Relaxed structures from a DFT study of interstitial Co in TeO2 (P41212)

They can include metastable forms and reference structures, such as a clean host or a free molecule. Learned potentials proposed many of the starting structures, and made any amorphous part.

A periodic cell (CoO32Te16, charge -3), relaxed in DD-RSH-CAM with forces of up to 0.18 eV/Å left:
49
Lattice="-9.6885 0 0 0 -9.6885 0 -4.8443 -4.8443 7.7035" pbc="T T T"
Te -4.58 -9.534 0.136
Co -7.412 -7.455 0.1
O -2.792 -1.099 0.325
O -8.286 -5.926 0.439
O -7.781 -1.061 0.363
O -3.272 -6.128 0.537
O -3.996 -3.606 1.227
O -8.799 -3.48 1.247
O -3.869 -8.585 1.597
Te -2.495 -2.235 1.723
Te -7.391 -2.128 1.81
Te -2.531 -7.087 1.943
O -9.225 -8.616 2.303
O -11.066 -5.335 2.423
O -6.288 -10.077 2.497
O -3.999 -11.342 2.641
Te -7.499 -7.426 2.631
O -6.166 -5.852 2.561
O -11.139 -10.42 2.728
O -8.603 -11.374 3.127
O -8.72 -6.199 3.33
O -3.585 -6.594 3.36
Te -4.937 -10.022 3.783
Te -9.803 -9.731 3.786
Te -9.993 -4.8 3.838
Te -5.059 -5.105 3.915
O -11.581 -3.484 4.229
O -11.287 -8.351 4.322
O -6.712 -4.119 4.593
O -5.465 -11.541 4.716
O -6.246 -9.156 5.105
O -5.466 -6.487 5.097
O -10.541 -5.871 5.258
Te -12.211 -11.832 5.364
O -10.583 -10.89 5.43
Te -7.061 -12.356 5.706
Te -11.945 -7.356 5.746
O -4.003 -4.426 5.708
Te -6.97 -7.59 5.776
O -13.245 -8.935 6.209
O -8.419 -9.107 6.344
O -8.39 -13.666 6.473
O -5.904 -12.593 7.132
O -10.818 -7.965 7.085
O -5.986 -7.752 7.321
Te -14.089 -14.015 7.547
O -10.667 -13.044 7.544
Te -14.339 -9.462 7.639
Te -9.542 -9.592 7.684

A periodic cell (CoO32Te16, charge -3, net moment 2 μB), relaxed in DD-RSH-CAM with forces of up to 0.13 eV/Å left:
49
Lattice="-9.6885 0 0 0 -9.6885 0 -4.8443 -4.8443 7.7035" pbc="T T T"
Te -4.543 -9.495 0.091
Co -7.379 -7.607 0.334
O -2.89 -1.287 0.405
O -7.746 -1.011 0.381
O -3.349 -6.198 0.561
O -8.664 -3.461 1.228
O -4.122 -3.641 1.275
O -3.754 -8.694 1.579
Te -2.593 -2.389 1.825
Te -7.263 -2.085 1.794
Te -2.558 -7.067 2.004
O -9.053 -5.949 2.34
O -6.165 -10.087 2.446
O -9.36 -8.622 2.373
O -1.725 -5.193 2.423
O -6.313 -5.731 2.717
O -11.082 -10.615 2.761
Te -7.702 -7.172 2.814
O -3.95 -11.48 2.951
O -8.451 -11.354 3.137
O -3.714 -6.738 3.395
Te -10.068 -4.765 3.63
Te -4.94 -9.913 3.837
Te -9.801 -9.791 3.773
Te -5.085 -5.055 4.04
O -11.386 -8.532 4.34
O -11.584 -3.667 4.414
O -6.642 -3.875 4.517
O -6.423 -8.878 4.752
O -10.238 -6.092 4.888
O -5.438 -11.256 5.028
O -5.612 -6.361 5.252
Te -12.123 -11.934 5.476
O -10.498 -11.07 5.466
Te -11.896 -7.367 5.678
Te -7.078 -12.276 5.788
O -4.109 -4.395 5.76
Te -7.05 -7.588 5.951
O -13.37 -8.632 6.141
O -8.388 -9.191 6.383
O -8.257 -4.099 6.427
O -10.79 -7.974 7.028
O -5.96 -12.587 7.229
O -6.04 -8.058 7.394
O -10.489 -12.883 7.509
Te -14.231 -14.096 7.616
O -12.446 -10.56 7.609
Te -9.582 -9.652 7.689
Te -14.012 -9.544 7.656
